Computed values

We ran GGA-PBEsol on C15 SrPd2 and found that its Poisson's ratio (Voigt–Reuss–Hill average) is 0.326, its aggregate compressional wave velocity VP is 4.171 km/s, its S-wave velocity of the polycrystalline material is 2.120 km/s and its Debye temperature (elastic) is 262.2 K. We ran LDA on B2 N1 P1 in P-6m2, hexagonal and found that its B0 is 95 GPa. When Hf1 S4 Sn1 in P-4m2, tetragonal (at 1.5 GPa) is calculated with GGA-PBEsol, the unit-cell parameter a is 4.305 Å, the lattice constant c is 6.617 Å, the density ρ is 5.762 g/cm^3, the average distance from each atom to its closest neighbor is 2.489 Å, the shortest bond length from Hf to its first coordination sphere is 2.451 Å and the distance from hafnium to the furthest atom in its first coordination sphere is 2.451 Å. When SnS2 (tin disulfide) in Fd-3m, cubic (+0.8% uniaxial strain along [111]) is calculated with GGA-PBE, the direction-averaged hole mass mh (harmonic mean) is 0.824 m₀. We ran r²SCAN on AlNO4 in P3121 (+3% shear strain between [0001] and [1-100]) and found that its electron effective mass is 0.58 m₀. When Co2 Ir1 Pt5 Si8 in Cm, monoclinic is calculated with LDA (remark: doubtful: it includes the strain energy of another functional's geometry), the formation energy from the elements is -0.75 eV/atom. We ran r²SCAN on B1 hafnium nitride and found that its D(E) averaged from about 0.2 eV below to about 0.2 eV above EF is 0.294 states/eV per atom, its average vF is 11.20 10⁵ m/s, its isotropic shear modulus μ (Hill approximation) is 171.7 GPa, its E_VRH is 430.8 GPa, its elastic tensor component C11 is 631.5 GPa and its elastic tensor component C12 is 122.4 GPa. In the lab, it shows a shear modulus of 141 GPa (isotropic average), a Young's modulus of 420 GPa (ceramic, 298 K, 5% porosity), a C11 of 679 GPa (295 K, neutron scattering) and a C12 of 119 GPa (rock salt). When La1 O6 Y3 in Cm, monoclinic is calculated with GGA-PBEsol, the unit-cell parameter a is 13.30 Å, the lattice constant b is 3.673 Å, the lattice constant c is 6.495 Å, the density ρ is 5.977 g/cm^3, the average distance from each atom to its closest neighbor is 2.252 Å and the conventional unit cell angle β is 118.5 deg. When As3 Ga2 In1 in P63mc, hexagonal is calculated with PBEsol+D3(BJ) (remark: doubtful: it includes the strain energy of another functional's geometry), the formation energy from the elements is -0.16 eV/atom. When Al1 Ga1 O6 Sc2 in R3, rhombohedral (at 2.5 GPa) is calculated with SevenNet-l3i5 (machine-learned potential), the volume is 10.4 A^3/atom. We ran PBE0 on O4 Si1 Sn1 in Pnc2, orthorhombic (+1.12% shear strain between [001] and [010]) and found that its theoretical bandgap energy is 4.54 eV. We ran EAM (force field) on Ag5 Pt3 in Pm, monoclinic and found that its isotropic shear modulus μ (Hill approximation) is 41.35 GPa and its E_VRH is 112.5 GPa.